First-principles data

PW91 run on trigonal BeZn5S5Te (P3m1) finished: theoretical VBM–CBM gap = 1.0 eV
PET-OMat-S (machine-learned potential) run on tetragonal Mn6Ga2CN (P4/mmm) finished: lowest ω_opt(Γ) (< 0 if imaginary) = 112.8 cm^-1
DFT-PBE run on orthorhombic Si2CN4 (Aea2), ε_biax = +3.6% in the (001) plane finished: distance from carbon to the furthest atom in its first coordination sphere = 1.227 Å, lattice strain Δd/d0 of the (001) planes = -1.988 %
PET-OMat-S (machine-learned potential) run on Ga3Al2P5 (R3m) finished: lowest ω_opt(Γ) (< 0 if imaginary) = 56.96 cm^-1
DFT-PBEsol run on trigonal ordered Ga0.5Al0.5N (P3m1) finished: Debye temperature derived from elastic moduli = 727.8 K
DFT-PBEsol run on rhombohedral LiCd5O3F5 (R3m), ε_biax = +1% in the (0001) plane finished: unit-cell edge length a = 6.764 Å, lattice constant c = 15.93 Å, D_calc = 5.619 g/cm3, average nearest-neighbor distance ⟨dNN⟩ = 2.156 Å, distance from oxygen to the closest atom in its first coordination shell = 2.141 Å, distance from oxygen to the furthest atom in its first coordination sphere = 2.247 Å
DFT-PBEsol run on hexagonal Zn5Ga (P-6m2), -1.5% strain applied along the [1-100] axis finished: uniaxial normal stress (compression negative) = -0.526 GPa
HSE06@PBE run on monoclinic InGa3Al2N6 (Pm), -1% strain applied along the [010] axis finished: theoretical Eg (direct) = 2.644 eV
GW (G₀W₀@PBE) run on orthorhombic ordered W0.75Mo0.25S2 (Pmm2), ε_biax = -3.6% in the (010) plane finished: theoretical Eg (direct) = 1.580 eV; vs experiment: W0.75Mo0.25S2 (alloy, P63/mmc): band gap 2.27 eV (1 layer, 300 K, scanning tunnelling spectroscopy)
PET-OMAD-S+D3(BJ) (machine-learned potential) run on rhombohedral K2O6BrCl (R3m), +1.2% strain applied along the [1-100] axis finished: V/N = 16 Å³/atom
MACE-MPA-0 (machine-learned potential) run on cubic RuGe (Pm-3m) finished: V/N = 14 Å³/atom
DFT-HSE06 run on orthorhombic CdInGaSe4 (P222) finished: theoretical Eg (direct) = 1.804 eV